Calculated properties

Task: estimate the PET-OMAD-S (machine-learned potential) result for In₂GaPBi₂ in No. 119.
Answer: mean atomic volume 31.3 Å^3/atom

Task: estimate the SevenNet-0+D3(BJ) (machine-learned potential) result for Ba₂CdSe₂F₂ in No. 115.
Answer: mean atomic volume 25.1 Å^3/atom

Task: estimate the rVV10 result for C₄H₁₂Al₂B₁₂Cl₁₂ in No. 14.
Answer: mean atomic volume 15.0 Å^3/atom
Experimentally, C4H12Al2B12Cl12 (P21/c) has a volume of 15.47 Å³/atom (100 K, diffraction).

Q: What does hybrid DFT (HSE06) give for Ga₄AlBAs₆ in No. 156 (biaxially strained by +1% in the (112̄0) plane)?
A: The mean atomic volume is 21.6 Å^3/atom.

Task: estimate the PET-OMat-S (machine-learned potential) result for MgHg2Zn2Te5 in C222.
Answer: mean atomic volume 33.4 Å^3/atom

Q: What does EAM (force field) give for AgCu in No. 123?
A: The mean atomic volume is 14.9 Å^3/atom.

Q: What does hybrid DFT (HSE06) give for Sr2YScAu4Zn4 in C2/m?
A: The mean atomic volume is 22.7 Å^3/atom.

Task: estimate the DFT (r2SCAN) result for Mg₆NAsBi₂ in No. 225.
Answer: mean atomic volume 20.5 Å^3/atom